First-principles data

rhombohedral CsN3 (cesium azide) (space group R-3m, #166) by r2SCAN+rVV10 -> V/N 26.9 A^3/atom
tetragonal LiCoS2 (space group I-42d, #122) by r²SCAN -> V/N 18.7 A^3/atom
rhombohedral Cs6OTeBr2 (space group R3, #146) by r2SCAN+rVV10 -> V/N 48.3 A^3/atom
orthorhombic Li2MgGe (space group Pmmn, #59) by r²SCAN -> V/N 17.1 A^3/atom
rhombohedral KCa2Mg2As3 (space group R-3m, #166) by r2SCAN+rVV10 -> V/N 26.0 A^3/atom
Sc2MnFeNi8 (space group P-4m2) by r²SCAN -> V/N 12.5 A^3/atom
tetragonal SrRuN2 (space group P4/mmm, #123) by r²SCAN -> V/N 14.4 A^3/atom
orthorhombic ScW2CoB4 (space group Immm, #71) by GGA-PBE -> V/N 10.9 A^3/atom
MgIr5B4 (space group Cmmm) by r²SCAN -> V/N 12.5 A^3/atom
Li2YbPb (space group Fm-3m) by r²SCAN -> V/N 20.9 A^3/atom
tetragonal LiSiBO4 (space group I-4, #82) by r²SCAN -> V/N 9.4 A^3/atom [measured: volume 9.29 Å³/atom (diffraction)]
rhombohedral Rb3K2Au4Cl (space group R-3m, #166) by r²SCAN -> V/N 32.3 A^3/atom
Ti2MnSi2 (space group P4/mbm) by GGA-PBE -> V/N 14.2 A^3/atom
orthorhombic Ca3SnS4 (space group Pmn2_1, #31) by r²SCAN -> V/N 23.6 A^3/atom
CsCu2As (space group Fd-3m) by HSEsol -> V/N 34.3 A^3/atom
monoclinic LiCuNbBr7 (space group C2/m, #12) by r2SCAN+rVV10 -> V/N 27.0 A^3/atom